First-principles data

At the SCAN level, a two-dimensional (2D) nanosheet of MnBiSbTe₄ (#160) (number of layers: 1) shows an electron affinity of 4.07 eV.
According to GFN1-xTB (tight binding), Pb6Se2STe3 (Cm) has a volume per atom of 27.4 Å^3/atom.
At the PBE level, the (10-10) 2H delafossite AuAlO₂ surface (7.6-Å-thick slab) shows an average nearest-neighbor distance of 1.959 Å, a height difference between the highest and lowest nuclei in the film of 6.925 Å and a minimum nearest-neighbour distance of 1.846 Å.
According to PBEsol, Zr₃O (#182) has a length of lattice vector a of 5.587 Å and a unit cell dimension c of 5.157 Å. In the lab, Zr3O (P6322) shows a = 5.617, c = 5.185 Å (powder, doped, neutron diffraction).
At the LDA (VWN) level, CdCl2-type NiI₂ (#166) (remark: not the ground state) shows a net magnetic moment μ of 0.62 Bohr magnetons per atom.
At the optB88-vdW level, a sheet of WHfSe4 (Cm) (1 layer) shows a formation energy of -0.72 eV/atom.
According to PBE, the (001) B31 NiSi surface (5.5-Å-thick slab) has a work function of 4.31 eV. As measured, NiSi (Pnma) has a work function of 4.84 eV (approximate value).
At the PBEsol level, the (110) zinc blende InSb surface (7.0-Å-thick slab) shows an ionisation energy of 4.54 eV. In experiments on it, the ionisation energy is 4.77 eV (single crystal, (110) face, photoelectric threshold).
At the r2SCAN level, the (100) TiTaAl₄ surface (#10) (6.0-Å-thick slab) shows a DOS within ~0.2 eV of EF of 0.496 states/eV per atom.
According to PBEsol, the (10-11) surface of Au2In3Sn (R-3m) (12.0 Å film) has a γ_surf of 0.72 J m-2.
At the WC level, the (010) TaWMo surface (#38) (4.5-Å-thick slab) shows a work function of 4.32 eV.
At the SevenNet-0+D3(BJ) (machine-learned potential) level, a two-dimensional (2D) nanosheet of matlockite-type BiOCl (2-layer slab) shows an energy of cleavage of 0.42 J m-2.
According to r2SCAN+SOC, Ga₂PAs (#156) (remark: doubtful: it includes the strain energy of another functional's geometry) has a formation energy of -0.47 eV/atom.
According to PBEsol, alpha-LiFeO2-type LiInO₂ has a volume per atom of 10.9 Å^3/atom.
At the PBEsol level, the (11-20) 3R-AgGaO₂ surface (6.0-Å-thick slab) shows an electron affinity of 4.56 eV.
At the r2SCAN level, AgCd₂AlTe₄ (#25) shows a length of lattice vector a of 4.526 Å, a b-axis lattice constant of 9.094 Å and a unit cell dimension c of 6.456 Å.
At the r2SCAN level, LaSc₄AlN₆ (#12) shows a length of lattice vector a of 5.577 Å, a b-axis lattice constant of 9.980 Å, a unit cell dimension c of 5.534 Å, a mass per unit volume of 4.860 g cm⁻³, an average nearest-neighbor distance of 2.157 Å and an average distance between Al and its 2 nearest neighbours of 1.975 Å.
At the r2SCAN+rVV10 level, a two-dimensional (2D) nanosheet of WSeTe (#160) (3-layer slab) (remark: doubtful) shows an electron affinity of 5.39 eV.
According to AM05, a neutral missing Rb atom in RbO₃Cl (#160) (35-atom supercell) has a total spin magnetic moment of the cell of 0.931 Bohr magnetons and a maximum local spin moment of 0.031 Bohr magnetons.
According to PBE, the (010) PdSe₂ surface (#205) (6.3-Å-thick slab) has a DOS within ~0.2 eV of EF of 0.269 states/eV per atom.
According to PBE, the (100) surface of NbMo2 (Fmmm) (8.0 Å film) has a work function of 3.95 eV.
At the LDA level, FeCoNi (#107) shows a DOS within ~0.2 eV of EF of 1.192 states/eV per atom, a mean magnitude of the group velocity on the Fermi surface of 2.500 10⁵ m/s, a spin polarization near the Fermi level of -67.93 % and a maximum local spin moment of 2.530 Bohr magnetons.
According to HSE06, CaMgSiCO₆ (#146) (remark: doubtful: it includes the strain energy of another functional's geometry) has a mixing energy relative to CaMgC₂O₆ and CaMgSi₂O₆ in the R-3 structure of 124.8 meV atom⁻¹.
At the PET-MAD-S 1.6+D3(BJ) (machine-learned potential) level, In₄Te₂SeS (#8) shows a Hill shear modulus of 15.29 GPa, a Hill-averaged Young's modulus of 38.77 GPa and an isotropic Poisson ratio (VRH) of 0.268.
At the PBE level, TaNb₃ (#225) shows a DOS within ~0.2 eV of EF of 1.451 states/eV per atom and a mean magnitude of the group velocity on the Fermi surface of 5.388 10⁵ m/s.
According to r2SCAN, the (001) Hf₃CN₂ surface (#71) (9.6-Å-thick slab) has a γ_surf of 2.75 J m-2.
At the optB88-vdW level, an As atom occupying a Te lattice site in Hf₂SSe₂Te (#156) (1 out of 4) shows a ΔE_sub of 0.82 eV.
At the PBE+D3(BJ) level, Ba₂HfZrO₆ (#123) shows a volume per atom of 14.7 Å^3/atom.
According to PBE+D3(BJ), an As atom occupying a Te lattice site in ZrSeTe (#187) (dopant: As, 25%) has a ⟨dNN⟩ (dopant site, 3-fold coordination) of 2.596 Å and a relative change in volume per atom of -3.537 %.
According to LDA, beta-Ge₃N₄ (remark: doubtful: it includes the strain energy of another functional's geometry) has a formation energy of -0.31 eV/atom. In experiments on Ge3N4 (phase not stated), the formation enthalpy is -15.7 kcal/mol (298 K).
According to EAM (force field), PtCoCu₄Ni₂ (#123) has a volume per atom of 11.5 Å^3/atom.
At the HSE06 level, the (11-20) wurtzite HgS surface (#186) (10.4-Å-thick slab) (remark: doubtful: the cells may differ in a second way, such as a distortion that only some of them made, so their differences needn't come from the stated change) shows an electron affinity of 3.98 eV.